DFT results

Task: estimate the optB86b-vdW result for W2MoSe3STe2 (space group P1) (P1 order with 38% unlike pairs).
Answer: calculated electronic band gap 0.91 eV

Q: What does SCAN+rVV10 give for Zr4MnCu (space group No. 123)?
A: The calculated electronic band gap is 0.00 eV.

Q: What does DFT-HSE06 give for SrCuSe2 (space group No. 63) (biaxial ε_∥ = -1.2%, (001) plane)?
A: The calculated electronic band gap is 0.00 eV.

In experiments on unstrained ScNbO4 (monoclinic wolframite-type, P2/c), the band gap is 4.8 eV (powder, UV-vis diffuse reflectance).
Task: estimate the DFT-HSE06 result for ScNbO4 (space group No. 65) (+1.6% uniaxial deformation along [100], cell otherwise fixed).
Answer: calculated electronic band gap 3.57 eV

Task: estimate the rSCAN result for Au2AgIn (space group No. 139).
Answer: calculated electronic band gap 0.00 eV

Task: estimate the DFT-HSE06 result for RuCo2IrRh2Al6 (space group No. 25) (Pmm2 site ordering, fraction of unlike pairs = 33%).
Answer: calculated electronic band gap 0.00 eV

Task: estimate the DFT-HSE06 result for SrAg2SnS4 (space group I222) (-1.6% uniaxial strain along [010]).
Answer: calculated electronic band gap 1.16 eV

Task: estimate the DFT-HSE06 result for Pb2GeCl6 (space group C2/m) (on the lattice of Pb2GeBr6).
Answer: calculated electronic band gap 3.28 eV

Experimentally, unstrained HfSiO4 (amorphous) has a band gap of 6.0 eV.
Q: What does GLLB-SC give for HfSiO4 (space group No. 141) (uniaxial [001] strain of +0.5%)?
A: The calculated electronic band gap is 8.83 eV.

Q: What does TASK give for Zn3InGaSe6 (space group No. 146)?
A: The calculated electronic band gap is 2.28 eV.

Task: estimate the SOGGA result for ilmenite-type ZnSiO3 (space group No. 148) (uniaxial [0001] strain of +2.4%).
Answer: calculated electronic band gap 3.67 eV

Q: What does DFT-PBEsol give for CaLi2SiTe4 (space group No. 121)?
A: The calculated electronic band gap is 0.34 eV.